Pd2InSb (space group P4/mmm, #123); PW91; N(E) within ~0.4 eV of EF: 0.390 states/eV per atom
TaNbW2C4 (space group P3m1, #156), antimony incorporated on the niobium sublattice, 1-in-4 replacement; PET-OMAD-S (machine-learned potential); ΔE_sub: 6.23 eV
Mg3PAs (space group Pm, #6), antimony incorporated on the magnesium sublattice (site 1 of 3), 1-in-18 replacement; PET-OMAD-S+D3(BJ) (machine-learned potential); ΔE_sub: 2.96 eV
TiTaNbC3 (space group Imm2, #44), neutral vacancy on the carbon sublattice (site 2 of 3), relative to the pure elements, supercell of 30 atoms; r2SCAN (remark: doubtful: it includes the strain energy of another functional's geometry); ΔEf: 0.68 eV
HfSiC2 (space group P3m1), (11-20) surface, 8.2 Å film; HSE06@PBE; calculated energy band gap: 1.14 eV
trirutile MgTa2O6, (001) face, thickness t = 4.6 Å; PBE; calculated energy band gap: 1.63 eV; vs experiment: MgTa2O6 (P42/mnm): optical gap 4.28 eV (at an unstated temperature, from the absorption edge in transmission, on a single crystal)
CaMg2Bi2 (space group P-3m1, #164), (11-20) face, thickness t = 4.7 Å; PET-MAD-S 1.6 (machine-learned potential); surface energy γ: 0.54 J/m2
FeGa2Te4 (space group P-42m, #111), neutral iron interstitial, 28-atom supercell; PBEsol (remark: not the ground state); max. displacement of host atoms: 0.101 Å
Ba3HfNb2O9 (space group P4/mmm, #123), neutral vacancy on the barium sublattice (site 2 of 2), 30-atom supercell; vdW-DF-C09 (remark: doubtful: the average over energy may be far from the value at the Fermi level itself, and can even change the other way); N(E) within ~0.4 eV of EF: 0.168 states/eV per atom
SrTiO3 (space group P4/mmm, #123), neutral vacancy on the strontium sublattice, +1.5% biaxial strain in the (001) plane, 30-atom supercell; r2SCAN; calculated widest band gap in the vicinity of the Fermi level: 2.128 eV; calculated electronic gap between occupied and empty levels: 0.000 eV; vs experiment: undoped SrTiO3 (Pm-3m): band gap 3.2 eV (298 K)
LaSiGeTaO8 (space group I-4m2, #119), (100) face, thickness t = 10.4 Å; PBE (remark: doubtful: it includes the strain energy of another functional's geometry); surface energy γ: 0.52 J/m2
GeSi3 (space group R3m), (11-20) surface, 7.8 Å film, hydrogen-capped; PBEsol; z_max − z_min of the non-H nuclei in the slab: 5.839 Å; closest contact distance among atoms other than hydrogen: 2.339 Å
In2O3 (space group R3m, #160), neutral vacancy on the oxygen sublattice (site 3 of 3), oxygen-rich, 35 atoms/cell; optB88-vdW (remark: doubtful: it includes the strain energy of another functional's geometry); ΔEf: 3.58 eV
SrAl3Ga (space group I-4m2, #119); PET-OMat-S (machine-learned potential); E_f: -0.27 eV atom⁻¹
ZnCdAl4Se8 (space group C2, #5); r2SCAN; alloy formation enthalpy from the I-4 parent compounds CdAl2Se4 and ZnAl2Se4: 5.108 meV atom⁻¹
CrVO3 (space group R3c, #161); PBEsol; N(E) within ~0.4 eV of EF: 0.434 states/eV per atom; near-EF spin polarization: -93.14 %; largest local spin magnetic moment μ_spin: 1.941 μ_B